Computed values

Formula	Symmetry	Case	Functional	Calculated smallest direct gap [eV]	experimental value
MgCdWGeO6	R3	-	mBJ	2.233	-
HfWO5	Pmm2	8 GPa	DFT-r2SCAN	0.446	-
BaSrHf2O6	P4/mmm	3 GPa	DFT (LDA)	3.610	-
GaAl2N3	Cmc21	-2.4% biaxial strain in (001), no Poisson relaxation	HSE06@PBE	5.047	GaAl2N3 (alloy, P63mc): band gap 4.87 eV (film, optical transmittance and reflectance)